vdW-DF2 predicts that kesterite copper zinc germanium sulfide in I-4 has a cell volume per atom of 21.0 Å³/atom.

In experiments on LiF (Fm-3m), the volume is 8.17 Å³/atom (diffraction). PBE+D3 predicts that lithium fluoride (LiF) has a cell volume per atom of 8.0 Å³/atom.

Experimentally, CsSmCdSe3 (Cmcm) has a volume of 31.66 Å³/atom (153 K, diffraction). HSEsol predicts that CsSmCdSe3 in Cmcm has a cell volume per atom of 31.6 Å³/atom.

r2SCAN+D4 gives scheelite-type lithium gadolinium fluoride a cell volume per atom of 12.3 Å³/atom.

Experiment gives Zr3N4 (I-43d) a volume of 10.94 Å³/atom (diffraction). vdW-DF3-opt2 gives cubic zirconium(IV) nitride a cell volume per atom of 10.9 Å³/atom.

Experiment gives SrFe12O19 (P63/mmc) a volume of 10.39 Å³/atom (diffraction). HSEsol predicts that magnetoplumbite-type strontium hexaferrite has a cell volume per atom of 10.5 Å³/atom.

Experimentally, GaMo4S8 (F-43m) has a volume of 17.77 Å³/atom (diffraction). optB88-vdW predicts that GaMo4S8 in F-43m has a cell volume per atom of 18.2 Å³/atom.

When MgSiP2 (I-42d) is measured, the volume is 20.65 Å³/atom (diffraction). DFT-HSE06 gives chalcopyrite magnesium silicon phosphide in I-42d a cell volume per atom of 20.8 Å³/atom.

In experiments on Mo10Ag6O33 (P-1), the volume is 13.71 Å³/atom (diffraction). r2SCAN0 predicts that Mo₁₀Ag₆O₃₃ in P-1 has a cell volume per atom of 13.3 Å³/atom.

In the lab, BiSeI (Pnma) shows a volume of 32.34 Å³/atom (293 K, diffraction). vdW-DF-cx predicts that bismuth selenoiodide (BiSeI) in Pnma has a cell volume per atom of 31.8 Å³/atom.

When EuO (Fm-3m) is measured, the volume is 17.01 Å³/atom (diffraction). DFT-r2SCAN predicts that rock salt europium monoxide has a cell volume per atom of 16.0 Å³/atom.

Experiment gives PbF2 (Fm-3m) a volume of 17.46 Å³/atom (diffraction). r2SCAN, at 300 K with vibrations predicts that β-lead fluoride has a cell volume per atom of 17.8 Å³/atom.